Within RPBE, cotunnite-type CaH2 (space group Pnma) is found to have a calculated band gap of 3.11 eV.
Within r2SCAN, AlGa2In3P6 (space group P3m1) is found to have a lattice constant a of 4.015 Å and a lattice constant c of 19.74 Å.
Within PBE+D3(BJ), a 2D form of CdTeMoO6 (space group P-421m) (2 layers thick) is found to have a mean electron effective mass of 1.11 electron masses.
A (10-10) film of CrSb (about 10 Å thick) was studied in PBE, where its work function equals 4.81 eV.
WZrC2(11-20) (space group P-6m2) (6.2 Å slab) was studied in PBEsol, where its mean distance to the nearest neighbour equals 2.088 Å, its distance between the film's outermost nuclei equals 4.837 Å and its shortest distance between two atoms equals 2.009 Å.
Within PBE, AlGaO3 (space group R32) is found to have a calculated band gap of 3.60 eV. As measured, AlGaO3 (alloy, R-3c) has a band gap of 6.45 eV (film, XPS energy-loss onset).
Y substituting for Mg in MgZn3O4 (space group P3m1) (1 in 4) was studied in r2SCAN, where its substitution energy equals -0.26 eV.
Within PET-MAD-S 1.6 (machine-learned potential), the neutral v_Ca defect (next to 16 Al) in Al7CuCa2 (space group P4mm) (relative to the pure elements, supercell of 40 atoms) is found to have a formation energy of 2.69 eV.
ordered Cs0.5Rb0.5Au (space group P4/mmm) was studied in PBE (remark: doubtful: it includes the strain energy of another functional's geometry), where its energy of mixing from CsAu and RbAu in the Pm-3m structure equals 5.122 meV/atom.
BiBaLi(10-10) (space group P-62m) (7.3 Å slab) was studied in PET-OMat-S+D3(BJ) (machine-learned potential), where its surface energy equals 0.66 J/m².
The neutral C_i defect in Al2Ta3Ti3C4 (space group P3m1) (relative to the pure elements, supercell of 48 atoms) was studied in PBEsol, where its formation energy equals 1.04 eV.
A 2D form of 4H-tin(IV) sulfide (4 layers thick) was studied in PBEsol+D3 (remark: doubtful), where its ionization potential equals 6.29 eV. In the lab, SnS2 (P-3m1) shows an ionisation energy of 6.44 eV (single crystal, 300 K, slight surface contamination, possible band bending, XPS).
HfSiO (space group P4/nmm) was studied in rev-vdW-DF2, where its calculated band gap equals 0.00 eV.
MnLi2Na4Cl8 (space group I4/mmm) was studied in PBE (remark: doubtful: the cell and its end members may not have kept one structure), where its energy of mixing from Na6MnCl8 and Li6MnCl8 in the Fm-3m structure equals 22.00 meV/atom.
The neutral v_O defect (next to 2 Ti) in ordered PbZr0.5Ti0.5O3 (space group Pm) (relative to the pure elements, supercell of 30 atoms) was studied in PBEsol, where its formation energy equals 4.66 eV.
Within r2SCAN, ScInN2 (space group R3m) is found to have a mean electron effective mass of 0.22 electron masses.
Within r2SCAN, Ti2CSi(010) (space group Pmc21) (4.7 Å slab) is found to have a density of states within about 0.2 eV of the Fermi level of 0.838 states/eV per atom.
AlIn2As2Sb(100) (space group Imm2) (8.5 Å slab) was studied in r2SCAN, where its ionization potential equals 5.09 eV.
The neutral v_Te defect (site 1 of 6) in BiSbTe2 (space group P3m1) (relative to the pure elements, supercell of 36 atoms) was studied in PET-OMat-S+D3(BJ) (machine-learned potential), where its formation energy equals 1.49 eV.
Within rSCAN, ZnIn2Te4 (space group I-4) is found to have a mean electron effective mass of 0.13 electron masses.
A 2D form of Janus SnSSe (2 layers thick) was studied in r2SCAN (remark: doubtful), where its electron affinity equals 5.07 eV.
Within PBEsol, TiNiSi2 (space group Pmmn) is found to have a formation energy of -0.58 eV per atom.
Within PBE, the Ta_W defect in ReWO6 (space group P4/mmm) (substituted fraction x = 1/4) (remark: doubtful) is found to have a substitution energy of -1.52 eV.
Within RPBE, a 2D form of WS2 (tungsten disulphide) is found to have an ionization potential of 5.60 eV.